Experiment gives Sr2SnO4 (Cmce) an optical gap of 4.6 eV (roughly, at an unstated temperature, by optical absorption). Within HSE06@PBE, Ruddlesden-Popper Sr2SnO4 (I4/mmm) is found to have a calculated energy gap of 4.5 eV.
Ga2AlSb3 (Imm2) (at 3 GPa) was studied in PBE0@PBE, where its calculated energy gap equals 1.8 eV.
GeSb2S2Te2 (Cm) was studied in LDA (remark: without LO-TO splitting), where its highest phonon wavenumber at q = 0 (without LO–TO splitting) equals 297 cm^-1.
Within EAM (force field), Co₃Pd₂Ni₃ (Pm, #6) is found to have a Hill-averaged shear modulus G_H of 56.04 GPa, an isotropic Young's modulus in the Voigt–Reuss–Hill (VRH) scheme of 150.6 GPa, a ν_VRH of 0.343, a v_L (polycrystal) of 4.932 km s⁻¹, a transverse acoustic velocity v_T in polycrystalline form of 2.409 km s⁻¹ and a Debye temperature from elastic constants of 350.4 K.
Zn₄SeS₃ (P-43m, #215) (pressure: 15 GPa) was studied in GW (G₀W₀@PBE), where its calculated minimum direct band gap equals 3.275 eV.
Y₂GeSiO₇ (Cm, #8) (uniaxially strained by +2% along [001], zero transverse strain) was studied in GGA-PBE, where its calculated minimum direct band gap equals 4.487 eV.
Nb2CrN3 (P-6m2) was studied in PET-OMat-S (machine-learned potential), where its C44 equals 111.8 GPa, its ν_VRH equals 0.257, its v_L (polycrystal) equals 7.986 km s⁻¹, its transverse acoustic velocity v_T in polycrystalline form equals 4.566 km s⁻¹ and its Debye temperature from elastic constants equals 695.0 K.
Within MACE-MPA-0 (machine-learned potential), NiSi2 (Fm-3m) (+2.4% biaxial strain in the (001) plane) (remark: without LO-TO splitting) is found to have a highest phonon wavenumber at q = 0 (without LO–TO splitting) of 291 cm^-1.
Within HSE06@PBE, Mo2S3Te (P3m1) is found to have a calculated minimum direct band gap of 1.493 eV.
A two-dimensional structure of ReMoS₄ was studied in HSE06@PBE, where its E_vac − E_VBM equals 5.1 eV.
Measurements on unstrained KZnF3 (cubic perovskite, Pm-3m) find a highest zone-centre phonon of 440 cm⁻¹ (highest of three infrared-active f1u modes, infrared absorption). Within GGA-PBE, cubic perovskite KZnF₃ (Pm-3m, #221) (under uniaxial strain of -0.8% in the [001] direction) (remark: without LO-TO splitting) is found to have a highest phonon wavenumber at q = 0 (without LO–TO splitting) of 395 cm^-1.
In experiments on unstrained Sr2GaTaO6 (I4/m), a = 5.575, c = 7.895 Å (295 K, neutron powder diffraction). Within GGA-PBE, Sr₂GaTaO₆ (I4/m, #87) (+0.5% isotropic strain within the (001) plane) is found to have a lattice parameter a of 5.647 angstrom, a cell parameter along the c axis of 7.990 angstrom, a ρ of 6.802 g/cm3, a mean NN distance of 2.130 angstrom, a shortest center-to-vertex distance in the O coordination polyhedron of 1.995 angstrom and a longest O–neighbour distance in the first coordination sphere of 2.023 angstrom.
Within GGA-PBEsol, IrNiGeSi (Pmn2₁, #31) is found to have a mean atomic volume of 14 Å³ per atom.
Within HSE06, ZnCuO₂ (P4/mmm, #123) (cell parameters taken from ZnCdO₂) is found to have a maximum site-projected spin moment of 0.795 Bohr magnetons.
Fe4AsP (P4mm) (+1.2% biaxial strain in the (001) plane) was studied in GGA-PBEsol, where its electronic density of states near the Fermi level (within about 0.4 eV) equals 0.998 states/eV per atom, its maximum site-projected spin moment equals 2.032 Bohr magnetons and its average in-plane stress (tensile positive) equals 3.055 GPa.
Ru₂IrAg (C2/m, #12) was studied in GGA-PBE, where its electronic density of states near the Fermi level (within about 0.2 eV) equals 1.335 states/eV per atom and its ⟨v_F⟩ equals 2.997 10⁵ m/s.